orthorhombic Ag2 Ge1 Hg1 O4 (Fmm2); DFT (r2SCAN) (remark: has imaginary modes; may be too low, without LO-TO splitting); high-frequency edge of the phonon DOS 733 cm⁻¹
monoclinic Sc3 Se2 Si1 (C2/c); DFT (r2SCAN); high-frequency edge of the phonon DOS 351 cm⁻¹; mean phonon frequency 196 cm⁻¹; Debye temperature from the first moment of the phonon density of states 376 K; largest gap in the vibrational density of states (VDOS) 66 cm⁻¹; zero-point vibrational energy 36.4 meV/atom; isochoric specific heat capacity (298 K) 0.429 J/g·K
GaCrWO6 (P42nm); r2SCAN+U; high-frequency edge of the phonon DOS 865 cm⁻¹; mean phonon frequency 403 cm⁻¹; Debye temperature from the first moment of the phonon density of states 773 K; largest gap in the vibrational density of states (VDOS) 52 cm⁻¹; zero-point vibrational energy 74.9 meV/atom; isochoric specific heat capacity (298 K) 0.405 J/g·K
orthorhombic P2 Pd1 Rb2 (Cmcm); r2SCAN+rVV10; high-frequency edge of the phonon DOS 504 cm⁻¹; mean phonon frequency 151 cm⁻¹; Debye temperature from the first moment of the phonon density of states 290 K; largest gap in the vibrational density of states (VDOS) 158 cm⁻¹; zero-point vibrational energy 28.1 meV/atom; isochoric specific heat capacity (298 K) 0.345 J/g·K
BiCr2TiO8 (Cmmm); r2SCAN+U (remark: has imaginary modes; may be too low, without LO-TO splitting); high-frequency edge of the phonon DOS 747 cm⁻¹
trigonal Ba1 Bi1 O6 Ta1 (P-31c); DFT (r2SCAN); high-frequency edge of the phonon DOS 714 cm⁻¹
Ba3Zr2O7 (I4/mmm); DFT (r2SCAN); high-frequency edge of the phonon DOS 782 cm⁻¹; highest Γ-point LO phonon wavenumber 678 cm⁻¹; mean phonon frequency 264 cm⁻¹; Debye temperature from the first moment of the phonon density of states 506 K; largest gap in the vibrational density of states (VDOS) 58 cm⁻¹; zero-point vibrational energy 49.1 meV/atom
Sr2CoGe2O7 (P-421m); r2SCAN+U; high-frequency edge of the phonon DOS 861 cm⁻¹; highest Γ-point LO phonon wavenumber 861 cm⁻¹; mean phonon frequency 342 cm⁻¹; Debye temperature from the first moment of the phonon density of states 656 K; largest gap in the vibrational density of states (VDOS) 142 cm⁻¹; zero-point vibrational energy 63.6 meV/atom
triclinic Ba1 Co1 O6 Rh1 (P1); r2SCAN+U (remark: may be too low, without LO-TO splitting); high-frequency edge of the phonon DOS 681 cm⁻¹
monoclinic Co1 Ge1 O6 Y2 (P21/c); r2SCAN+U; high-frequency edge of the phonon DOS 682 cm⁻¹; mean phonon frequency 349 cm⁻¹; Debye temperature from the first moment of the phonon density of states 670 K; largest gap in the vibrational density of states (VDOS) 19 cm⁻¹; zero-point vibrational energy 64.9 meV/atom; isochoric specific heat capacity (298 K) 0.477 J/g·K
tetragonal F6 Mn2 V1 (P42/mnm); r2SCAN+U; high-frequency edge of the phonon DOS 511 cm⁻¹; highest Γ-point LO phonon wavenumber 511 cm⁻¹; mean phonon frequency 256 cm⁻¹; Debye temperature from the first moment of the phonon density of states 491 K; largest gap in the vibrational density of states (VDOS) 0 cm⁻¹; zero-point vibrational energy 47.6 meV/atom
rhombohedral ordered Na0.5Li0.5PbBr3 (R3); r2SCAN+rVV10; high-frequency edge of the phonon DOS 238 cm⁻¹; highest Γ-point LO phonon wavenumber 238 cm⁻¹; mean phonon frequency 100 cm⁻¹; Debye temperature from the first moment of the phonon density of states 192 K; largest gap in the vibrational density of states (VDOS) 27 cm⁻¹; zero-point vibrational energy 18.6 meV/atom
orthorhombic ordered HgSe0.25S0.75 (Pmn21); r2SCAN+rVV10 (remark: may be too low, without LO-TO splitting); high-frequency edge of the phonon DOS 282 cm⁻¹
V5Te4 (C2/m); DFT (r2SCAN) (remark: may be too low, without LO-TO splitting); high-frequency edge of the phonon DOS 284 cm⁻¹
monoclinic Cu8 O7 (Cm); DFT (r2SCAN) (remark: may be too low, without LO-TO splitting); high-frequency edge of the phonon DOS 669 cm⁻¹
Li3Ga(BO3)2 (P-1); DFT (r2SCAN); high-frequency edge of the phonon DOS 1476 cm⁻¹; highest Γ-point LO phonon wavenumber 1476 cm⁻¹; mean phonon frequency 531 cm⁻¹; Debye temperature from the first moment of the phonon density of states 1019 K; largest gap in the vibrational density of states (VDOS) 150 cm⁻¹; zero-point vibrational energy 98.8 meV/atom
cubic Mn1 Se4 Zn3 (P-43m); DFT (r2SCAN); high-frequency edge of the phonon DOS 257 cm⁻¹; highest Γ-point LO phonon wavenumber 257 cm⁻¹; mean phonon frequency 147 cm⁻¹; Debye temperature from the first moment of the phonon density of states 281 K; largest gap in the vibrational density of states (VDOS) 29 cm⁻¹; zero-point vibrational energy 27.3 meV/atom
cubic sodium oxide (Na2O) (Fm-3m); DFT (r2SCAN); high-frequency edge of the phonon DOS 449 cm⁻¹; highest Γ-point LO phonon wavenumber 449 cm⁻¹; mean phonon frequency 243 cm⁻¹; Debye temperature from the first moment of the phonon density of states 467 K; largest gap in the vibrational density of states (VDOS) 0 cm⁻¹; zero-point vibrational energy 45.2 meV/atom
C36 HfZn2 (P63/mmc); DFT (r2SCAN); high-frequency edge of the phonon DOS 273 cm⁻¹; mean phonon frequency 140 cm⁻¹; Debye temperature from the first moment of the phonon density of states 269 K; largest gap in the vibrational density of states (VDOS) 0 cm⁻¹; zero-point vibrational energy 26.1 meV/atom; isochoric specific heat capacity (298 K) 0.232 J/g·K [measured: HfZn2 (cubic Laves, MgCu2 type, Fd-3m): Debye temperature 289 K (calorimetric, low-temperature heat capacity)]
zinc-blende GeSi (F-43m); DFT (r2SCAN); high-frequency edge of the phonon DOS 415 cm⁻¹; mean phonon frequency 264 cm⁻¹; Debye temperature from the first moment of the phonon density of states 507 K; largest gap in the vibrational density of states (VDOS) 100 cm⁻¹; zero-point vibrational energy 49.1 meV/atom; isochoric specific heat capacity (298 K) 0.424 J/g·K
full-Heusler LuPd2Sn; DFT (r2SCAN); high-frequency edge of the phonon DOS 156 cm⁻¹; mean phonon frequency 97 cm⁻¹; Debye temperature from the first moment of the phonon density of states 185 K; largest gap in the vibrational density of states (VDOS) 0 cm⁻¹; zero-point vibrational energy 18.0 meV/atom; isochoric specific heat capacity (298 K) 0.193 J/g·K [measured: Debye temperature 246 K (cubic L21 Heusler, ceramic, calorimetric, relaxation calorimetry)]
monoclinic F8 Ge1 Sr2 (C2/m); DFT (r2SCAN); high-frequency edge of the phonon DOS 717 cm⁻¹; highest Γ-point LO phonon wavenumber 717 cm⁻¹
monoclinic Cu1 H12 I4 N4 (C2/m); r2SCAN+rVV10; high-frequency edge of the phonon DOS 3486 cm⁻¹; highest Γ-point LO phonon wavenumber 3486 cm⁻¹
tetragonal Cr1 Ga1 O6 Pt1 (P42nm); DFT (r2SCAN) (remark: may be too low, without LO-TO splitting); high-frequency edge of the phonon DOS 756 cm⁻¹
t-barium tetrafluorostannate; r2SCAN+rVV10; high-frequency edge of the phonon DOS 460 cm⁻¹; highest Γ-point LO phonon wavenumber 460 cm⁻¹; mean phonon frequency 196 cm⁻¹; Debye temperature from the first moment of the phonon density of states 375 K; largest gap in the vibrational density of states (VDOS) 9 cm⁻¹; zero-point vibrational energy 36.4 meV/atom
Ca4FeO5 (C2/m); r2SCAN+U; high-frequency edge of the phonon DOS 584 cm⁻¹; mean phonon frequency 292 cm⁻¹; Debye temperature from the first moment of the phonon density of states 559 K; largest gap in the vibrational density of states (VDOS) 0 cm⁻¹; zero-point vibrational energy 54.2 meV/atom; isochoric specific heat capacity (298 K) 0.706 J/g·K
monoclinic Hg1 Nd2 O4 (C2/m); DFT (r2SCAN); high-frequency edge of the phonon DOS 711 cm⁻¹; highest Γ-point LO phonon wavenumber 711 cm⁻¹; mean phonon frequency 275 cm⁻¹; Debye temperature from the first moment of the phonon density of states 528 K; largest gap in the vibrational density of states (VDOS) 65 cm⁻¹; zero-point vibrational energy 51.2 meV/atom
rock-salt magnesium selenide (Fm-3m); DFT (r2SCAN); high-frequency edge of the phonon DOS 333 cm⁻¹; highest Γ-point LO phonon wavenumber 314 cm⁻¹; mean phonon frequency 167 cm⁻¹; Debye temperature from the first moment of the phonon density of states 320 K; largest gap in the vibrational density of states (VDOS) 0 cm⁻¹; zero-point vibrational energy 31.0 meV/atom
rhombohedral B1 S2 Tl1 (R-3m); DFT (r2SCAN); high-frequency edge of the phonon DOS 744 cm⁻¹; highest Γ-point LO phonon wavenumber 744 cm⁻¹; mean phonon frequency 295 cm⁻¹; Debye temperature from the first moment of the phonon density of states 566 K; largest gap in the vibrational density of states (VDOS) 136 cm⁻¹; zero-point vibrational energy 54.9 meV/atom
triclinic Cl1 Lu1 O4 W1 (P-1); DFT (r2SCAN); high-frequency edge of the phonon DOS 1016 cm⁻¹; highest Γ-point LO phonon wavenumber 1008 cm⁻¹; mean phonon frequency 334 cm⁻¹; Debye temperature from the first moment of the phonon density of states 640 K; largest gap in the vibrational density of states (VDOS) 300 cm⁻¹; zero-point vibrational energy 62.1 meV/atom
K2MoO2S2 (C2/c); r2SCAN+rVV10; high-frequency edge of the phonon DOS 909 cm⁻¹; highest Γ-point LO phonon wavenumber 909 cm⁻¹; mean phonon frequency 253 cm⁻¹; Debye temperature from the first moment of the phonon density of states 486 K; largest gap in the vibrational density of states (VDOS) 339 cm⁻¹; zero-point vibrational energy 47.1 meV/atom
monoclinic Ag1 Mn3 O8 (C2/m); r2SCAN+U (remark: may be too low, without LO-TO splitting); high-frequency edge of the phonon DOS 864 cm⁻¹